At the r²SCAN level, CaBe2Ge2 (space group P4/nmm) shows a volume of 15.8 Å³/atom. Experiment gives it a volume of 16.03 Å³/atom (diffraction).

At the r2SCAN+rVV10 level, Cs4KCuSb2 (space group R-3m, rhombohedral) shows a quadrupole coupling size (Cu) of 45.3 MHz, a highest NQR line (Cu) of 22.7 MHz and a field gradient Vzz (Sb) of 0.00 ×10²¹ V/m².

According to r²SCAN, CaTiN2 (space group Pna21) has an energy above hull of 14 meV/atom, a cohesive energy of 5.71 eV/atom and a density of 3.28 g/cm³.

At the r2SCAN shifted to the HSE06 gap level, BaPtPuS3 (space group Cmcm, orthorhombic) shows a calculated onset above band gap of 0.23 eV, an onset of direct absorption at 10 per μm of 1.19 eV, a direct absorption at 589 nm of 20 per μm and an efficiency of an ideal solar cell 0.5 μm thick by direct absorption of 12.9 %.

According to r²SCAN, NpOSe (space group P4/nmm, tetragonal) has a sunlight absorbed by an opaque piece of 66 %, a daylight through a 10 nm film of 44 % and a mean interband ε2 from 800 to 2500 nm of 8.2.

At the r²SCAN level, Ru2HfSi (space group P4/mmm, tetragonal) shows a sunlight absorbed by an opaque piece of 51 %, a daylight through a 10 nm film of 25 %, a width of hyperbolic range of 0.00 eV and a mean interband ε2 from 800 to 2500 nm of 23.

According to r2SCAN+rVV10 shifted to the HSE06 gap, KMgSb (space group P4/nmm, tetragonal) has a calculated onset above band gap of 0.26 eV, an onset of direct absorption at 10 per μm of 2.91 eV, a direct absorption at 589 nm of 0.35 per μm and an efficiency of an ideal solar cell 0.5 μm thick by direct absorption of 16.6 %.

According to r²SCAN, Sr2N2I (space group C2/c, monoclinic) has a nearest neighbours (N–N) of 1.32 Å, a nearest neighbours (Sr–N) of 2.40 Å and a nearest neighbours (Sr–I) of 3.41 Å.

At the r2SCAN+U level, PbCoPtO6 (space group P-31c, trigonal) shows a site moments (Co) of 0.05 μB, a site moments (Pt) of 0.23 μB and a site moments (O) of 0.11 μB.

According to r²SCAN, Ba2SrTc2N6 (space group C2/m, monoclinic) has a volume of 19.1 Å³/atom.

At the r²SCAN level, Na2Mg3F8 (space group C2/m, monoclinic) shows a mean Bader basin volume (Na) of 8.6 Å³, a mean Bader basin volume (Mg) of 4.5 Å³ and a mean Bader basin volume (F) of 16.2 Å³.

At the r²SCAN level, MgTa4Se8 (space group P63/mmc) shows a states at Fermi level with spin-orbit coupling of 0.23 per eV per atom.

At the HSE06 level, Rb2AgFeBr6 (space group Fm-3m, cubic) shows a sizes of the largest moments within atomic spheres (Fe) of 4.02 μB.

According to r²SCAN, GdSnGe (space group Cmcm, orthorhombic) has a field gradient Vzz (Gd) of -3.39 ×10²¹ V/m², a field gradient's asymmetry (Gd) of 0.84, a quadrupole coupling size (Gd) of 104 MHz, a highest NQR line (Gd) of 57.9 MHz, a field gradient Vzz (Sn) of -18.8 ×10²¹ V/m² and a field gradient's asymmetry (Sn) of 0.18.

According to r²SCAN, CsAcPtO3 (space group C2/m, monoclinic) has an energy of formation of -2.11 eV/atom.

At the r²SCAN level, Ti5Sn (space group Cmmm, orthorhombic) shows a mean Bader charge (Ti) of 0.41 e and a mean Bader charge (Sn) of -1.74 e.